Simulation summary

Compound	Space group	Case	Theory	Remark	Result	lab value
HfPtCuSi$_{2}$	I$\bar{4}$m2	-	AM05	-	volume per atom 14.7 Å^3/atom	-
Ba3BeN2O	P4/mmm	-	r2SCAN	-	volume per atom 20.7 Å^3/atom	-
lithium indium oxide	I$\bar{4}$2d	-	r2SCAN	without LO-TO splitting	highest phonon wavenumber at q = 0 (without LO–TO splitting) 613 cm⁻¹	-
MgCd$_{2}$HgS$_{4}$	I$\bar{4}$2m	-	r2SCAN+D4	-	electron effective mass m* 0.18 m_0	-
PbSn$_{2}$Se$_{2}$Te	P3m1	-	r2SCAN	doubtful: the cell may not be fully relaxed	unit cell dimension c 10.72 Å; mean nearest-neighbour distance 3.056 Å	-
CaHfNb$_{2}$B$_{8}$	Immm	-	PBEsol	-	bulk modulus B 241 GPa	-
PdPtF6	R-3	-1% uniaxial strain along [0001]	r2SCAN	-	lattice parameter along the a axis 5.065 Å; unit cell dimension c 14.34 Å; crystal density 6.498 g/cm3; mean nearest-neighbour distance 1.987 Å; longest F bond length in the first coordination shell 2.107 Å	unstrained PdPtF6 (LiSbF6 type, R-3): a = 5.04, c = 14.18 Å
InScB$_{2}$N$_{4}$	I$\bar{4}$2m	-	r2SCAN	-	calculated E$_{g}$^dir 2.679 eV	-
In$_{3}$Ga$_{2}$P$_{4}$Sb	R3m	+1.6% biaxial strain in the (0001) plane	PET-OMAD-S (machine-learned potential)	-	lowest zone-center optical phonon frequency (negative if imaginary) 29.95 cm⁻¹	-
Ba$_{4}$O$_{3}$	P$\bar{4}$3m	-	evGW0@r2SCAN	-	calculated VBM–CBM gap 0.45 eV	-
CaAuNiGe2	I-4m2	-	PBEsol	-	calculated VBM–CBM gap 0.00 eV	-
K2BeO2	I4/mmm	-	MACE-MPA-0 (machine-learned potential)	-	C44 5.41 GPa; Voigt-Reuss-Hill Poisson ratio ν$_{VRH}$ 0.335; polycrystalline longitudinal sound velocity 4.698 km s⁻¹; polycrystalline transverse sound velocity 2.339 km s⁻¹; θ$_{D}$ from elastic constants 294.6 K	-
Pt$_{2}$PdSi	Fmmm	-	PBEsol	-	volume per atom 14.3 Å^3/atom	-
BaMg$_{2}$PAs	P3m1	-	PBEsol	-	calculated E$_{g}$^dir 1.675 eV	-
Fr2Li3IBr4	Cm	-	PBEsol	-	formation energy from the elements -1.68 eV atom⁻¹	-
Hf$_{2}$N$_{2}$O	I4/mmm	-	PBEsol	-	Hill shear modulus 43.66 GPa; VRH-averaged elastic modulus E 120.7 GPa; C11 210.2 GPa; C12 147.2 GPa; C13 136.5 GPa	-
Fe$_{6}$CoNi$_{2}$Pd$_{3}$	C2/m	-	PET-OMat-S (machine-learned potential)	-	formation energy from the elements 0.00 eV atom⁻¹	-
AgCNS	Pnnm	-1.5% biaxial strain in the (001) plane	PBEsol	-	volume per atom 19.5 Å^3/atom	unstrained AgCNS (Pnnm): volume = 20.16 Å³/atom (diffraction)
Mo$_{2}$PtNi	Cmmm	-	r2SCAN	-	electronic density of states near the Fermi level (within about 0.2 eV) 0.841 states/eV per atom; mean Fermi speed 3.615 10⁵ m/s; direction-averaged Drude plasma frequency 6.008 eV; product of resistivity and electron mean free path, averaged over directions 8.095 10⁻¹⁶ Ω m²	-
MgAg$_{4}$Sn	F$\bar{4}$3m	on the lattice of MgCu4Sn	LDA	-	electronic density of states near the Fermi level (within about 0.2 eV) 0.124 states/eV per atom	-
CsAuCaTe$_{2}$	Cmme	-	r2SCAN+rVV10	-	formation energy from the elements -1.14 eV atom⁻¹	-
KLiNb2O6	R3m	-	r2SCAN	-	electron effective mass m* 0.88 m_0	-
CsCuC2	P42/mmc	+0.75% uniaxial strain along [110]	HSE06	-	calculated E$_{g}$^dir 2.857 eV	-
Be$_{2}$PN$_{3}$	Cmc2$_{1}$	-	r2SCAN	without LO-TO splitting	highest phonon wavenumber at q = 0 (without LO–TO splitting) 1026 cm⁻¹	-